Simulation summary

According to r2SCAN+rVV10, Bi2Se3 (P63cm) has a density ρ of 7.03 g cm⁻³, an energy relative to the most stable decomposition products of 103 meV per atom and an E_coh of 2.98 eV per atom. In the lab, Bi2Se3 (R-3m) shows a cohesive energy of 2.62 eV per atom (heats of formation). In the lab, Bi2Se3 (paraguanajuatite, R-3m) shows a density of 7.68 g/cm³ (single crystal).

According to r2SCAN+rVV10, CrMn₂Te₃ (P6₃22, No. 182) has an enthalpy of formation of -0.47 eV per atom.

At the DFT-r2SCAN level, cubic perovskite KO₃Pa shows a net magnetization of 0.00 Bohr magnetons per atom.

At the DFT-r2SCAN level, LaPO4 (P6422) shows a net magnetization of 0.00 Bohr magnetons per atom.

According to r2SCAN+rVV10, C₂Na₂O₄ (P2₁/c, No. 14) has a V/N of 11.4 Å3/atom. Experiment gives it a volume of 11.71 Å³/atom (140 K, diffraction).

At the DFT-r2SCAN level, F₆FrHfRb (P3m1, No. 156) shows an enthalpy of formation of -3.68 eV per atom.

At the DFT-r2SCAN level, Na₂PdSn₂ (I4₁/a, No. 88) shows a calculated bandgap of 0.00 eV.

According to DFT-r2SCAN, Al₂MoO₆Pt (Cmmm, No. 65) has a density ρ of 7.61 g cm⁻³, an energy relative to the most stable decomposition products of 266 meV per atom, an E_coh of 5.79 eV per atom and a DOS at EF of 0.12 per eV per atom.

At the DFT-r2SCAN level, FeLi₂O₄V (C222₁, No. 20) shows a V/N of 8.6 Å3/atom.

According to DFT-PBE, IO₄Tb₃ (Cmcm, No. 63) has a density ρ of 7.51 g cm⁻³ and an energy relative to the most stable decomposition products of 14 meV per atom.

At the DFT-PBE level, As₂K₄Zn (R3̄m, No. 166) shows an enthalpy of formation of -0.47 eV per atom.

According to DFT-r2SCAN, OSn₃Zr₅ (P6₃/mcm, No. 193) has a net magnetization of 0.00 Bohr magnetons per atom.

According to PBEsol+DMFT at 600 K with a fixed double counting, Cr₃Ge₃HfTi₂ (Pnma, No. 62) has a percentage of magnetic-ion-derived states at the poorer edge of the DMFT gap Eg, reported as 0 if Eg is zero or set by a wide band of 0.0 %.

According to DD-r2SCANH, Mg(ClO₄)₂·2H₂O (C2/m, No. 12) has a difference between the lowest direct and fundamental band gaps (E_dir − Eg) in DD-r2SCANH of 0.02 eV.

According to r2SCAN+U, Fe2AlTiO6 (P1) has a calculated bandgap of 1.10 eV.

According to DFT-PBE, iridarsenite (As₂Ir) has a density ρ of 10.50 g cm⁻³, an energy relative to the most stable decomposition products of -96 meV per atom and an E_coh of 4.89 eV per atom. In experiments on it, the density is 10.9 g/cm³ (iridarsenite, calculated from X-ray cell).

At the r2SCAN+rVV10 level, AuI₄Tl (C2/c, No. 15) (remark: the crystal is unstable) shows a reaction energy for release of solid iodine of -0.06 eV per I atom.

According to DFT-r2SCAN, MoNTa (P4/nmm, No. 129) has a net magnetization of 0.00 Bohr magnetons per atom.

At the DFT-r2SCAN level, Ag₂Ba₂MnO₂Se₂ (I4/mmm, No. 139) shows a V/N of 20.4 Å3/atom.

At the DFT-r2SCAN level, Mn₃SiU₂ (P6₃/mmc, No. 194) shows an enthalpy of formation of -0.24 eV per atom.

According to DFT-PBE, F₆HfLiRb (F4̄3m, No. 216) has an enthalpy of formation of -3.40 eV per atom.

At the r2SCAN+rVV10 level, BrCuSe₂ (P2₁/c, No. 14) shows a V/N of 25.0 Å3/atom.

At the DFT-r2SCAN level, Fe₄K₁₃O₁₇ (P1̄, No. 2) shows a net magnetization of 0.32 Bohr magnetons per atom.

According to DFT-r2SCAN, B₄C₇Lu₇Ni₂ (I4/mmm, No. 139) has a density ρ of 9.61 g cm⁻³, an energy relative to the most stable decomposition products of 2 meV per atom, an E_coh of 6.53 eV per atom and a DOS at EF of 0.28 per eV per atom.

According to DFT-r2SCAN, NbO₄Sb (Cc, No. 9) has a net magnetization of 0.00 Bohr magnetons per atom.

At the DFT-r2SCAN level, C₄TiV₃ (I4/mmm, No. 139) shows an enthalpy of formation of -0.64 eV per atom.

According to DFT-PBE, AgGdS₂ (R3̄m, No. 166) has a density ρ of 6.24 g cm⁻³, an energy relative to the most stable decomposition products of 52 meV per atom and an E_coh of 4.38 eV per atom.

At the DFT-PBE level, K₃O₄V (Pmn2₁, No. 31) shows a density ρ of 2.31 g cm⁻³, an energy relative to the most stable decomposition products of -118 meV per atom and an E_coh of 4.73 eV per atom.

At the DFT-r2SCAN level, Be₃CoTc₂ (P6₃/mmc, No. 194) shows a compression modulus of 246 GPa.

According to r2SCAN+U, with Eu²⁺ and U = 5 eV, Eu₂O₅Sc₂ (Ima2, No. 46) has an energy position of the first unoccupied 4f state from r²SCAN+U of 12.3 eV and an energy position of the topmost occupied 4f state from r²SCAN+U of 1.7 eV.

At the r2SCAN+rVV10 level, O₃RbTa (Pm3̄m, No. 221) shows an enthalpy of formation of -2.90 eV per atom.

At the DFT-r2SCAN level, Cu₆O₈Sc (Fm3̄m, No. 225) shows a net magnetization of 0.06 Bohr magnetons per atom.